First-principles data

Formula & Symmetry & System & Theory & Remark & Result & measured \\
\hline
GaZn$_3$ScSe$_6$ & R3m, rhombohedral & - & MACE-MPA-0 (machine-learned potential) & - & elastic modulus C$_{11}$ 64.64 GPa; elastic modulus C$_{12}$ 23.31 GPa; elastic modulus C$_{13}$ 1.49 GPa; elastic modulus C$_{33}$ 15.96 GPa; elastic modulus C$_{44}$ -1.98 GPa & - \\
In$_5$N$_4$ & R$\bar{3}$m & - & rVV10 & - & N(E) within ~0.2 eV of E$_F$ 0.091 states/eV per atom & - \\
In$_4$IrPd$_3$ & P4/mmm & - & MACE-MPA-0 (machine-learned potential) & doubtful: it relaxed to a cell whose proportions differ from the given one's by over 8% & V/N 17.6 Å^3/atom & - \\
Al$_3$Hf$_2$Ir$_3$Mg$_3$Zr & Imm2 & - & r2SCAN+D3(BJ)-ATM & doubtful & electron effective mass 1.27 m0 & - \\
BaCoO$_8$Si$_2$Sr$_2$ & P$\bar{3}$m1 & - & PBEsol & - & elastic modulus C$_{44}$ 36.52 GPa; largest atomic spin magnetic moment 2.567 μB; ν$_{VRH}$ 0.301; polycrystalline P-wave velocity 5.780 km s⁻¹; transverse sound velocity v$_t$ of the polycrystalline aggregate 3.085 km s⁻¹; θ$_D$^el 437.3 K & - \\
zinc-blende MgSe & F-43m & - & r2SCAN & without LO-TO splitting & top zone-centre optical mode 274 1/cm & - \\
Br$_6$HgInK & P312 & - & PBEsol & - & ΔE$_f$ -1.05 eV atom⁻¹ & - \\
Ca$_3$P$_4$Zn$_2$ & C2/m & - & r2SCAN & - & V/N 20.3 Å^3/atom & - \\
rock-salt ZrN & Fm-3m & +3% biaxial strain in the (111) plane, other dimensions held & HSEsol & - & N(E) within ~0.2 eV of E$_F$ 0.293 states/eV per atom; average Fermi velocity 11.35 10⁵ m/s & - \\
B$_5$In$_2$N$_6$P & R3m & - & r2SCAN & - & min. optical phonon freq. at Γ (imag. as negative) 55.00 1/cm & - \\
Mn2FePd & Pmm2 & at 4 GPa & HSE06 & doubtful: the cells may be in different spin or electronic states, so their differences needn't come from the stated change & N(E) within ~0.2 eV of E$_F$ 0.249 states/eV per atom & - \\
S$_2$Se$_3$Sr$_6$Te & C2/m & - & HSE06 & - & ΔE$_f$ -2.21 eV atom⁻¹ & - \\
TaNbCu3Al3 & P4mm & +3% biaxial strain in the (001) plane & PBEsol & - & N(E) within ~0.2 eV of E$_F$ 0.548 states/eV per atom; ΔE vs. the undeformed cell 15.56 meV/atom; mean in-plane normal stress in the tension-positive convention 5.321 GPa & - \\
InY$_5$ & P4/mmm & - & HISS & - & theoretical electronic band gap 0.00 eV & - \\
I$_6$PtSe$_2$ & P$\bar{1}$ & on the lattice of PtSe2Br6 & PET-OMat-S+D3(BJ) (machine-learned potential) & without LO-TO splitting & top zone-centre optical mode 228 1/cm & - \\
VTiCN & R3m & - & HSE06 & - & V/N 9.1 Å^3/atom & - \\
L12 AgPt$_3$ & Pm$\bar{3}$m & +2% uniaxial strain along [110] & PET-OMat-S (machine-learned potential) & - & V/N 16.1 Å^3/atom & unstrained AgPt3 (Pm-3m): volume 14.83 Å³/atom (diffraction) \\
monoclinic lanthanum niobate & - & - & HISS & - & theoretical E$_g$^dir 6.160 eV & optical gap 4.35 eV (from a fit that allows for excitons, at an unstated temperature, by diffuse reflectance, on a powder) \\
ordered NaMg$_{0.5}$Zn$_{0.5}$As & P$\bar{4}$m2 & - & B1WC & - & theoretical electronic band gap 1.08 eV & - \\
Cl$_6$GeK$_2$Sr & R3 & - & PBEsol & - & isotropic shear modulus μ (Hill approximation) 8.47 GPa; polycrystalline Young's modulus (Hill) 22.83 GPa; elastic modulus C$_{11}$ 40.37 GPa; elastic modulus C$_{12}$ 23.88 GPa; elastic modulus C$_{13}$ 19.64 GPa & - \\
ordered Ga$_{0.2}$Al$_{0.8}$N & Immm & at 3 GPa & PBEsol & - & min. optical phonon freq. at Γ (imag. as negative) 171.9 1/cm; average κ$_L$ at 300 K 31.29 W/(m K); directionally averaged lattice thermal conductivity at 300 K without isotope scattering 31.47 W/(m K) & - \\
Cd$_2$Cl$_7$Rb$_3$ & I4/mmm & - & optB88-vdW & - & min. optical phonon freq. at Γ (imag. as negative) 21.89 1/cm & - \\
ordered Ge$_{0.7}$Si$_{0.3}$ & R3m & +1.6% biaxial strain in the (11-20) plane & HSEsol & - & theoretical E$_g$^dir 1.128 eV; ΔE vs. the undeformed cell 6.612 meV/atom; mean in-plane normal stress in the tension-positive convention 3.011 GPa & - \\
lithium aluminum disulfide & I$\bar{4}$2d & - & CAM-B3LYP & - & theoretical electronic band gap 7.54 eV & - \\
CsCl-type AlPt & - & - & HSE06 & - & N(E) within ~0.4 eV of E$_F$ 0.272 states/eV per atom & - \\
PRhSe & P2$_1$3 & - & HSE06 & - & theoretical electronic band gap 1.86 eV & - \\
Ga$_4$N$_3$P & P$\bar{4}$3m & - & HSE06 & - & theoretical electronic band gap 0.71 eV & - \\
PtSe$_6$SnTi & P3m1 & +3.6% biaxial strain in the (0001) plane, other dimensions held & r2SCAN+D3(BJ) & - & min. optical phonon freq. at Γ (imag. as negative) 16.68 1/cm & - \\
Cu$_2$SnTe$_3$ & Imm2 & - & LDA & - & V/N 27.5 Å^3/atom & - \\
Sn4Ge7Si & P3m1 & - & MACE-MPA-0 (machine-learned potential) & - & ΔE$_f$ 0.07 eV atom⁻¹ & - \\
In3Al2AsSb4 & R3m & - & PET-MAD-S 1.6+D3(BJ) (machine-learned potential) & without LO-TO splitting & top zone-centre optical mode 356 1/cm & - \\
CuPtSn$_8$ & C222 & - & rSCAN & doubtful: it includes the strain energy of another functional's geometry & ΔE$_f$ -0.04 eV atom⁻¹ & - \\